Simulation summary

With HSE06 hybrid DFT, we obtain for CoPtF6 (space group R-3) ((10-10)-plane biaxial strain: -0.8%) a c of 13.52 Å, a density of 5.924 g/cm^3, an average nearest-neighbor distance of 1.945 Å, a minimum distance from Co to its nearest neighbors of 2.030 Å, a d_max from Co to its first coordination shell of 2.037 Å and a strain perpendicular to the (10-10) plane of 0.680 %. Experimentally, unstrained CoPtF6 (LiSbF6 type, R-3) has a density of 6.09 g/cm³ (powder). Experimentally, unstrained CoPtF6 (R-3) has a = 5, c = 13.81 Å.
With r2SCAN meta-GGA, we obtain for HfCuGa5 (space group P4/mmm) (remark: doubtful: two programs disagree under PBEsol) a c of 6.476 Å.
Calculations on beta-MgAgSb (space group P4/nmm) (+0.75% biaxial strain in the (100) plane) with r2SCAN meta-GGA yield a c of 6.939 Å, a density of 6.275 g/cm^3, an average nearest-neighbor distance of 2.902 Å, a minimum distance from Ag to its nearest neighbors of 2.921 Å, a d_max from Ag to its first coordination shell of 3.112 Å and a strain perpendicular to the (100) plane of -0.543 %.
Calculations on CuF3 (space group R-3c) (+2.4% biaxial strain in the (10-10) plane) with r2SCAN meta-GGA yield a c of 13.24 Å, a density of 4.084 g/cm^3, an average nearest-neighbor distance of 1.855 Å and a strain perpendicular to the (10-10) plane of -1.319 %.
With HSE06 hybrid DFT, we obtain for MgCN2 (magnesium carbodiimide) (space group R-3m) ((11-20)-plane biaxial strain: -1%) a c of 13.96 Å, a density of 2.486 g/cm^3, an average nearest-neighbor distance of 1.458 Å, a minimum distance from Mg to its nearest neighbors of 2.173 Å, a d_max from Mg to its first coordination shell of 2.193 Å and a strain perpendicular to the (11-20) plane of 0.724 %. Experimentally, unstrained MgCN2 (R-3m) has a = 3.273, c = 14.128 Å (powder X-ray diffraction).
With HSE06 hybrid DFT, we obtain for B2PAs (space group P-4m2) ((100)-plane biaxial strain: -0.75%) a c of 4.615 Å, a density of 4.277 g/cm^3, an average nearest-neighbor distance of 1.985 Å, a minimum distance from As to its nearest neighbors of 2.033 Å, a d_max from As to its first coordination shell of 2.041 Å and a strain perpendicular to the (100) plane of 0.202 %.
Calculations on Ge3Si2C (space group P3m1) (-0.5% biaxial strain in the (10-10) plane) with r2SCAN meta-GGA yield a c of 9.067 Å, a density of 4.386 g/cm^3, an average nearest-neighbor distance of 2.157 Å, a minimum distance from Si to its nearest neighbors of 1.885 Å, a d_max from Si to its first coordination shell of 2.390 Å and a strain perpendicular to the (10-10) plane of 0.288 %.
Calculations on SrO4 (space group P2/m) with r2SCAN meta-GGA (remark: doubtful) yield a c of 6.227 Å and an average nearest-neighbor distance of 1.593 Å.